* GaAlB₂N₄ (space group #38), +2% uniaxial strain along [001]: GW (G₀W₀@PBEsol) calculated band-gap energy 4.24 eV
* 1T-IrTe₂, -1.5% biaxial strain in the (11-20) plane: PBE+D3(BJ) calculated band-gap energy 0.00 eV [measured: unstrained IrTe2 (C2/m): band gap = 0 eV (a metal, no gap)]
* Ge2Si (space group I-4m2), -2% biaxial strain in the (110) plane: PBE0@PBE calculated band-gap energy 1.33 eV
* SnSi3O8 (space group C2): HSE06@PBE calculated band-gap energy 5.43 eV
* WTiAs₂ (space group #44), -0.5% biaxial strain in the (010) plane: HSEsol (remark: doubtful: the step to a band edge, which was taken from another method's bands, may not hold here) calculated band-gap energy 0.00 eV
* Li2HfWO6 (space group C2), +0.8% uniaxial strain along [001]: HSE06@PBE calculated band-gap energy 5.29 eV
* AlGaIn₂Sb₄ (space group #25): r2SCAN0 calculated band-gap energy 1.41 eV
* marcasite FeS₂: DFT (r2SCAN) calculated band-gap energy 1.30 eV
* Ga3AlP4 (space group Cm), +1% biaxial strain in the (010) plane: DFT (PBEsol) calculated band-gap energy 1.41 eV
* sinoite (Si₂N₂O), -3% biaxial strain in the (001) plane: DFT (PBE) calculated band-gap energy 5.67 eV
* PdPtIr₂Si₄ (space group #6), -3.6% biaxial strain in the (001) plane, other dimensions held: DFT (PBEsol) calculated band-gap energy 0.00 eV
* InCu7O4 (space group R-3m): PBE+U+D3(BJ) calculated band-gap energy 0.51 eV
* α-quartz-type GaAsO₄, +0.8% biaxial strain in the (10-10) plane: HSE06@PBE calculated band-gap energy 5.11 eV
* L11 PtCu (space group R-3m), +1% biaxial strain in the (0001) plane, other dimensions held: DFT (r2SCAN) calculated band-gap energy 0.00 eV
* PtHfS₂Se₂, isolated sheet, +3.2% biaxial strain in its plane: WC calculated band-gap energy 0.73 eV
* VNCl (space group #65), at 6 GPa: hybrid DFT (HSE06) calculated band-gap energy 0.00 eV